- scheelite ZrGeO4, +1.5% uniaxial strain along [001]: PBEsol lattice constant a 4.852 Å, lattice constant c 10.69 Å, density 6.012 g/cm³, mean distance to the nearest neighbour 1.839 Å, shortest distance from O to its first shell of neighbours 1.781 Å, longest distance from O to its first shell of neighbours 1.781 Å [measured: unstrained ZrGeO4 (scheelite type, I41/a): a = 4.87, c = 10.57 Å]
- Pd3Au2CuSn2 (Pmm2): r²SCAN density of states within about 0.2 eV of the Fermi level 0.349 states/eV per atom
- ordered Hf0.5Zr0.25Ti0.25S2 (P-42m), at 2.5 GPa: LDA change in volume -2.081 %
- GaAl2Sb3 (P3m1): PBE lowest optical phonon at the zone centre (negative if imaginary) 42.87 cm⁻¹
- SnO2 (C2): PBE0@PBE theoretical smallest direct gap 4.780 eV [measured: SnO2 (rutile, P42/mnm): band gap 3.5 eV]
- LiInTe2 (R-3m): r2SCAN+SOC formation energy -0.7 eV per atom
- InAs, -2% biaxial strain in the (001) plane: revPBE+D3(BJ) (remark: doubtful: the smearing may have much effect on the result; without LO-TO splitting) highest zone-center phonon frequency 223 cm⁻¹ [measured: unstrained InAs (F-43m): highest zone-centre phonon 216.3 cm⁻¹ (Raman line scan)]
- ordered Ga1.5Al0.5O3 (R3), on the lattice of In3AlO6: PBE theoretical smallest direct gap 1.625 eV [measured: Ga1.5Al0.5O3 (alloy, monoclinic beta, C2/m): band gap 5.15 eV (film, XPS energy loss onset)]
- SrCu2O3 (Cmmm), -3% biaxial strain in the (001) plane: PBE density of states within about 0.2 eV of the Fermi level 0.301 states/eV per atom, energy relative to the unstrained cell 33.38 meV/atom
- TiRuIrAl (P4mm): PBEsol lowest optical phonon at the zone centre (negative if imaginary) 145.1 cm⁻¹
- NiAg2Cu4 (I4mm): EAM (force field) (remark: doubtful: it relaxed to a cell whose proportions differ from the given one's by over 8%; without LO-TO splitting) highest zone-center phonon frequency 248 cm⁻¹
- Y2GeSiO7 (Pm), -2% biaxial strain in the (001) plane: HSE06@PBE theoretical band gap 6.0 eV
- Ti3NbO8 (Immm): PBE (remark: doubtful) density of states within about 0.4 eV of the Fermi level 0.360 states/eV per atom
- Cu3GeTe (Pmmm): PBE formation energy 0.3 eV per atom
- Pt2Bi2Te5 (P-3m1): rev-vdW-DF2 formation energy -0.2 eV per atom
- Ba2SrTi3O9 (Pmm2), +2% uniaxial strain along [010]: PBE energy relative to the unstrained cell 3.043 meV/atom, uniaxial stress, positive in tension 3.730 GPa
- Hf5SiN8 (F-43m): PBE bulk modulus 224 GPa
- YPtCu4 (F-43m): PET-OMat-S (machine-learned potential) formation energy -0.4 eV per atom
- Pb2CaI6 (P3m1), +1.5% biaxial strain in the (0001) plane: PBE+D3(BJ) mean electron effective mass 0.36 electron masses
- Mg3CdZn4O8 (Pm), +1.5% shear strain between [001] and [010]: PBE mean distance to the nearest neighbour 2.002 Å, shortest distance from O to its first shell of neighbours 1.956 Å, longest distance from O to its first shell of neighbours 2.221 Å
- RuAs4 (P21/c), -1% biaxial strain in the (100) plane: PBE longest distance from As to its first shell of neighbours 2.601 Å, strain normal to the (100) plane 0.873 %
- Nb2S5 (I4/mmm): PBEsol formation energy -0.5 eV per atom
- CdNiCl4, isolated sheet: PBEsol net magnetic moment 0.3 μB per atom
- HfTaSe4, sheet, +3% biaxial strain in its plane: r²SCAN density of states within about 0.2 eV of the Fermi level 0.451 states/eV per atom, energy relative to the unstrained cell 19.91 meV/atom, mean in-plane stress, positive in tension 2.568 N/m